First-principles data

Q: What does r²SCAN give for thallium tetrafluoroaluminate (TlAlF₄) [P4/mmm, No. 123]?
A: The calculated electronic band gap is 4.75 eV.

Task: estimate the HSE06 result for ordered Si₀.₂₅Ge₀.₇₅ [P3m1, No. 156].
Answer: calculated electronic band gap 0.44 eV

As measured, bulk BP (phase not stated) has a band gap of 2.1 eV (approximate value).
Q: What does HSE06 give for a 2D slab of boron monophosphide (BP) [P6₃/mmc, No. 194] (number of layers: 5)?
A: The calculated electronic band gap is 0.38 eV.

Q: What does PBE give for MnSe₅Zn₄ [R3m, No. 160]?
A: The calculated electronic band gap is 0.15 eV.

Experiment gives Cs2ZrCl6 (Fm-3m) an optical gap of 4.77 eV (nanostructure, UV-visible absorption onset).
Q: What does HSEsol give for caesium zirconium chloride (Cs₂ZrCl₆) [Fm3̄m, No. 225]?
A: The calculated electronic band gap is 4.96 eV.

Task: estimate the WC result for a sheet of BiSbSeSTe.
Answer: calculated electronic band gap 1.02 eV

Task: estimate the PW91 result for Na2HF [P4/mmm].
Answer: calculated electronic band gap 3.62 eV

Measurements on SnS (Pnma) find a band gap of 1.08 eV (orthorhombic, single crystal, 300 K, indirect, optical absorption).
Q: What does HSEsol give for alpha-SnS [Pnma]?
A: The calculated electronic band gap is 1.32 eV.

Task: estimate the PBE result for the (11-20) surface of YScAl2N4 [R-3m] (6.2 Å film).
Answer: calculated electronic band gap 1.47 eV

Task: estimate the PBEsol result for Ca₃S₂Se [P6̄m2, No. 187].
Answer: calculated electronic band gap 1.74 eV

Task: estimate the HSE06@PBE result for a 2D slab of ordered MoSe₁.₅Te₀.₅.
Answer: calculated electronic band gap 1.76 eV

Task: estimate the HSE06@PBE result for the AlAsINa (110) surface [Fmmm, No. 69] (t_film = 5.9 Å).
Answer: calculated electronic band gap 1.39 eV

Task: estimate the PBE0@PBE result for the BrCs₃I₂ (100) surface [Cmmm, No. 65] (t_film = 9.4 Å).
Answer: calculated electronic band gap 4.94 eV

Q: What does PBEsol give for the (110) surface of TiSnS4 [Imma] (7.5 Å film)?
A: The calculated electronic band gap is 0.59 eV.

Experiment gives MoSSe (P3m1) an optical gap of 1.78 eV (film, 1 layer, 0 K, photoluminescence of the neutral exciton).
Q: What does HSE06@PBE give for a 2D slab of MoSSe [P3m1, No. 156] (number of layers: 3)?
A: The calculated electronic band gap is 1.36 eV.

Q: What does PBE+D4 give for the (11-20) surface of CsRbI2 [R-3m] (13.5 Å film)?
A: The calculated electronic band gap is 3.36 eV.

Task: estimate the PBE result for the ordered InP₀.₅Sb₀.₅ (112̄0) surface [R3m, No. 160] (t_film = 6.6 Å).
Answer: calculated electronic band gap 0.31 eV

Q: What does HSE06 give for manganous sulfide (MnS) [Fm3̄m, No. 225] (remark: not the ground state)?
A: The calculated electronic band gap is 0.00 eV.

As measured, WSi2 (hexagonal, P6222) has a band gap of 0.4 eV (film, thermal gap from intrinsic region above 800 K, metastable phase, sheet resistivity vs temperature).
Q: What does HSE06 give for the (0001) surface of hexagonal WSi2 [P6222] (8.9 Å film)?
A: The calculated electronic band gap is 0.00 eV.

Q: What does HSE06@PBE give for a sheet of BiSbTe3 [C2/m] (1 layer)?
A: The calculated electronic band gap is 1.26 eV.

Q: What does HSE06 give for the zincblende titanium(IV) carbide (110) surface [F4̄3m, No. 216] (t_film = 8.3 Å) (remark: doubtful: the step to a band edge, which was taken from another method's bands, may not hold here)?
A: The calculated electronic band gap is 0.73 eV.

In experiments on bulk MgGeO3 (Pbca), the optical gap is 5.68 eV (polycrystal, 295 K, diffuse reflectance).
Task: estimate the PBEsol result for the (0001) surface of ilmenite-type MgGeO3 [R-3] (13.9 Å film).
Answer: calculated electronic band gap 3.61 eV

Task: estimate the vdW-DF2 result for a (110)-oriented surface of sodium thallide (NaTl) [Pm3̄m, No. 221] (t_film = 16.3 Å).
Answer: calculated electronic band gap 0.00 eV

In the lab, bulk HfO2 (monoclinic, P21/c) shows a band gap of 5.7 eV.
Task: estimate the HSE06@PBE result for the (100) surface of anatase HfO2 [I41/amd] (6.0 Å film).
Answer: calculated electronic band gap 5.89 eV

Q: What does PBE0@PBE give for the (11-20) surface of GaAl2As3 [P3m1] (4.0 Å film)?
A: The calculated electronic band gap is 3.25 eV.

Q: What does PBE give for SnGe [Imm2]?
A: The calculated electronic band gap is 0.00 eV.

Q: What does revPBE+D3(BJ) give for the ordered CdS₀.₂₅Se₀.₇₅ (010) surface [Cm, No. 8] (t_film = 8.5 Å)?
A: The calculated electronic band gap is 1.81 eV.

Q: What does PBEsol give for La₃NbO₁₄TaY₃ [P1, No. 1]?
A: The calculated electronic band gap is 3.16 eV.

Task: estimate the PBEsol result for the Ca₅Sr (100) surface [C2/m, No. 12] (t_film = 13.0 Å).
Answer: calculated electronic band gap 0.00 eV

Q: What does PBE give for C₆Nb₅Si [P31m, No. 157]?
A: The calculated electronic band gap is 0.00 eV.

Task: estimate the revPBE result for NNb₂Si [P4/mmm, No. 123].
Answer: calculated electronic band gap 0.00 eV

In the lab, WSeS (P3m1) shows an optical gap of 1.84 eV (film, 1 layer, photoluminescence band centre).
Q: What does vdW-DF-C09 give for tungsten sulfide selenide (WSeS) [C2/m, No. 12]?
A: The calculated electronic band gap is 0.86 eV.